{"compound": "Sr₃GdMn₄O₁₂", "space_group": "Pm, monoclinic", "method": "PBE+U", "volume [A^3/atom]": 11.7}
{"compound": "W2TaGeSi5", "space_group": "Cm", "method": "MACE-MPA-0 (machine-learned potential)", "volume [A^3/atom]": 14.1}
{"compound": "HfVSi₂", "space_group": "Pmn2₁, orthorhombic", "method": "AM05", "volume [A^3/atom]": 14.7}
{"compound": "ZnO", "space_group": "R3m, rhombohedral", "method": "SevenNet-0+D3(BJ) (machine-learned potential)", "volume [A^3/atom]": 12.1, "experiment": "ZnO (P63mc): volume = 11.80 Å³/atom (diffraction)"}
{"compound": "Ca₃AsBi", "space_group": "Pm-3m, cubic", "method": "PET-OMat-S (machine-learned potential)", "volume [A^3/atom]": 33.8}
{"compound": "ScCu2PS2", "space_group": "I4/mmm", "method": "MACE-MPA-0 (machine-learned potential)", "volume [A^3/atom]": 18.4}
{"compound": "Bi2FeAlO6", "space_group": "C2/m", "system": "at 4 GPa", "method": "GGA-PBEsol", "volume [A^3/atom]": 10.8}
{"compound": "CdZn₂Te₃", "space_group": "P3m1, trigonal", "method": "SevenNet-l3i5 (machine-learned potential)", "volume [A^3/atom]": 31.8}
{"compound": "Co₃PdMn₃", "space_group": "R3, rhombohedral", "method": "PET-OMat-S (machine-learned potential)", "volume [A^3/atom]": 11.8}
{"compound": "cubic perovskite CsSnF₃", "method": "CHGNet 0.3.0 (machine-learned potential)", "volume [A^3/atom]": 21.6, "experiment": "CsSnF3 (P21/c): volume = 22.72 Å³/atom (296 K, diffraction)"}
{"compound": "Pt3Pd3GeSi2", "space_group": "Amm2", "system": "-2.4% biaxial strain in the (001) plane", "method": "GGA-PBEsol", "volume [A^3/atom]": 14.4}
{"compound": "fcc In", "method": "GGA-PBEsol", "volume [A^3/atom]": 25.7, "experiment": "In (I4/mmm): volume = 26.02 Å³/atom (diffraction)"}